DFT results

Mo3TaSe6Te2 (space group P2/m) was studied in HSE (remark: doubtful: it includes the strain energy of another functional's geometry), where its ΔHf equals -0.43 eV per atom.
La2CCl2 (space group P-3m1) was studied in SevenNet-l3i5+D3(BJ) (machine-learned potential), where its C44 equals 17.98 GPa and its isotropic Poisson ratio (VRH) equals 0.319.
Ga2Al2N3As (space group #156) (at 20 GPa) was studied in PET-MAD-S 1.6 (machine-learned potential), where its lowest zone-centre optic mode frequency (negative when imaginary) equals 70.01 cm⁻¹.
Within r²SCAN, intermetallic ScGaAl (space group #187) is found to have an in-plane ρ0 × λ (⊥ c) of 20.45 10⁻¹⁶ Ω m² and a c-axis resistivity–mean free path product of 10.18 10⁻¹⁶ Ω m².
Within r²SCAN, cesium zinc arsenide (CsZnAs) (space group #194) is found to have a mass density of 4.907 g/cc, a ⟨dNN⟩ of 2.916 Å, a unit-cell edge length a of 4.251 Å, a length of lattice vector c of 11.81 Å and a ⟨dNN⟩ (Cs site, 12-fold coordination) of 3.840 Å.
intermetallic V2Fe (space group #164) was studied in r²SCAN, where its calculated band-gap energy equals 0.00 eV.
Within PET-OMAD-S+D3(BJ) (machine-learned potential), Hf2TiSe3S3 (space group #1) (at 6 GPa) (remark: without LO-TO splitting) is found to have a top zone-centre optical mode of 354 cm⁻¹.
Within HSE, ordered Cd0.4Zn0.6S0.4Se0.6 (space group #44) (uniaxial [010] strain of -2.25%, laterally clamped) is found to have a calculated minimum direct energy gap of 2.126 eV.
Within r2SCAN+D3(BJ)-ATM, ScAsO3 (space group #160) is found to have a me* of 1.12 m0.
Within HSE, HfMo2N2 (space group Immm) (on the lattice of HfTi2N2) is found to have a calculated band-gap energy of 0.00 eV.
C9Si (space group #160) was studied in PET-OMat-S (machine-learned potential), where its GH equals 326.9 GPa, its Young's modulus (Voigt–Reuss–Hill average) equals 744.9 GPa, its C11 equals 746.6 GPa, its C12 equals 88.93 GPa, its C13 equals 135.4 GPa and its C33 equals 905.7 GPa.
Within r²SCAN, ordered PtGeTe0.5S0.5 (space group #4) is found to have an average bond length from Te to its 4 closest atoms of 2.625 Å and an average bond length from S to its 4 closest atoms of 2.529 Å.
intermetallic AgCuAl4 (space group #156) was studied in GGA-PBEsol (remark: without LO-TO splitting), where its top zone-centre optical mode equals 324 cm⁻¹.
titanium platinum silicide (TiPtSi) (space group #216) was studied in GGA-PBEsol (remark: without LO-TO splitting), where its top zone-centre optical mode equals 295 cm⁻¹.
Within r²SCAN, Cu2CdSiSSe3 (space group #8) (ε_[100] = +0.8%, uniaxial) is found to have a strain energy of 0.329 meV/atom and a σ (uniaxial, tension positive) of 0.609 GPa.
Within evGW0@r2SCAN, PSe2S3F (space group #1) is found to have a calculated band-gap energy of 2.29 eV.
When Ru (P63/mmc) is measured, the Young's modulus is 412 GPa (approximate). When Ru (hcp, P63/mmc) is measured, the shear modulus is 173 GPa (298 K, annealed). face-centered cubic ruthenium metal was studied in r²SCAN, where its N(E) within ~0.4 eV of EF equals 1.073 states/eV per atom, its GH equals 191.4 GPa, its Young's modulus (Voigt–Reuss–Hill average) equals 482.2 GPa, its C11 equals 504.1 GPa, its C12 equals 249.8 GPa and its C44 equals 251.7 GPa.
calcium thorium bromide (CaThBr6) (space group #12) was studied in rVV10, where its ΔHf equals -2.13 eV per atom.
intermetallic BaCaZnBi2 (space group #36) was studied in LAK (remark: doubtful: it includes the strain energy of another functional's geometry), where its ΔHf equals -0.73 eV per atom.
niobium palladium silicide (Nb2PdSi2) (space group #71) was studied in r²SCAN, where its V/N equals 15.2 Å³/atom.
As measured, TaIrGe (F-43m) has a band gap of 1.64 eV (cubic half-Heusler (LiAlSi-type), ceramic, 300 K, UV-vis diffuse reflectance). Within HSE, half-Heusler TaIrGe is found to have a calculated band-gap energy of 1.65 eV.
cobalt gallium selenide (CoGa2Se4) (space group #121) (+1.5% equibiaxial strain in (001)) was studied in HISS, where its net spin moment equals 0.00 μ_B/atom.
Within r²SCAN, LiLu2RuO6 (space group P21/c) is found to have a calculated band-gap energy of 0.87 eV.
Experimentally, CdS (F-43m) has a volume of 24.81 Å³/atom (diffraction). zinc-blende cadmium(II) sulfide (space group #216) was studied in PBEsol+D3, where its V/N equals 24.3 Å³/atom.